DFT results

We ran r2SCAN on CsHgAs3O6 (R3) (remark: doubtful: two programs disagree under PBEsol) and found that its electron band mass is 1.02 m_e.

When LaBi2O4Cl (P4/mmm) is calculated with CHGNet 0.3.0 (machine-learned potential), the cell volume per atom is 18.4 A^3/atom.

When Pt3Ni7 (Amm2) is calculated with PBEsol, the net magnetic moment μ is 0.56 μB/atom.

We ran MACE-MPA-0 (machine-learned potential) on ordered Sn0.5Ge0.5 (P6_3mc) (remark: without LO-TO splitting) and found that its highest-frequency Γ mode without LO–TO splitting is 190 cm⁻¹.

We ran vdW-DF-C09 on CsTaBr6 (C2/m) (remark: doubtful: it relaxed to a cell whose proportions differ from the given one's by over 8%) and found that its theoretical minimum direct band gap is 1.455 eV.

When SrNiMnGe2 (I-4m2) is calculated with PBEsol, the electronic density of states near the Fermi level (within about 0.2 eV) is 0.657 states/eV per atom, the near-E_F spin polarization is 9.74 %, the maximum site-projected spin moment is 2.809 Bohr magnetons, the magneto-crystalline anisotropy energy per atom (positive values indicate an easy axis) is 0.034 meV atom⁻¹, the MCA energy density (+ easy axis, − easy plane) is 0.303 MJ/m³ and the M_orb for the most magnetic atomic species is 0.005 Bohr magnetons.

We ran BEEF-vdW on Cr4Mo3 (C2/m) and found that its theoretical electronic band gap is 0.00 eV.

We ran r2SCAN on TaNbN (Cm) (biaxial ε_∥ = +0.75%, (001) plane) and found that its d_max from Ta to its first coordination shell is 2.166 Å and its strain perpendicular to the (001) plane is -0.608 %.

We ran Stillinger-Weber (force field) on HgSe (I-43m) and found that its cell volume per atom is 39.6 A^3/atom. Experimentally, HgSe (F-43m) has a volume of 28.07 Å³/atom (diffraction).

When HfMnAuRh (F-43m) (in the HfMnIrRh lattice) is calculated with PBEsol, the net magnetic moment μ is 1.04 μB/atom.

When MnS6F2 (C2/m) (biaxial ε_∥ = -2.4%, (010) plane) is calculated with OFR2, the maximum site-projected spin moment is 4.481 Bohr magnetons.

When Sn3As4 (P-43m) (2 GPa) is calculated with MS2, the electron band mass is 0.26 m_e.

When V3Rh3Co2 (Immm) (4 GPa) is calculated with PBEsol, the d_max from Co to its first coordination shell is 2.566 Å and the relative volume change is -1.491 %.

We ran PBEsol on Mg6Zn3HgS2Te8 (Cm) (biaxial ε_∥ = -1%, (100) plane) and found that its strain energy per atom is 1.369 meV atom⁻¹ and its ⟨σ_∥⟩ (tension positive) is -0.748 GPa.

When ordered Hf0.75Zr0.25O2 (R-3m) (15 GPa) is calculated with PBEsol, the hole effective mass (harmonic mean over directions) is 0.699 m_e.

We ran PBEsol on W2FeB2 (P4/mbm) and found that its a is 5.710 Å, its lattice parameter c is 3.157 Å, its crystal density is 14.36 g/cm³, its ⟨d_NN⟩ is 2.118 Å, its distance from tungsten to the closest atom in its first coordination shell is 2.301 Å and its d_max from W to its first coordination shell is 2.328 Å. When it is measured, a = 5.69, c = 3.162 Å (ordered U3Si2 type, high-temperature form, X-ray powder diffraction).

We ran MACE-MPA-0 (machine-learned potential) on Mn3AsCl2Br (Pm) and found that its lowest optical phonon frequency at Γ (imaginary shown as negative) is 20.91 cm⁻¹.

When BiSbO4 (Cmmm) is calculated with WC, the theoretical minimum direct band gap is 1.939 eV.

We ran PBEsol on PdNi5 (C2/m) (FM state) and found that its net magnetic moment μ is 0.57 μB/atom.

We ran rev-vdW-DF2 on CoPdNi2Si4 (Pm) and found that its theoretical electronic band gap is 0.00 eV.

When BeCd5S4Te2 (P3m1) is calculated with TASK, the theoretical electronic band gap is 1.07 eV.

We ran PET-OMat-S (machine-learned potential) on Hf2Te (C2/m) (biaxial ε_∥ = +2%, (001) plane) and found that its strain energy per atom is 9.099 meV atom⁻¹ and its ⟨σ_∥⟩ (tension positive) is 2.881 GPa.

When Ti5Al (P-62m) is calculated with OFR2, the theoretical electronic band gap is 0.00 eV.

When CIN (Pmmn) is calculated with r²SCANh, the theoretical minimum direct band gap is 5.287 eV.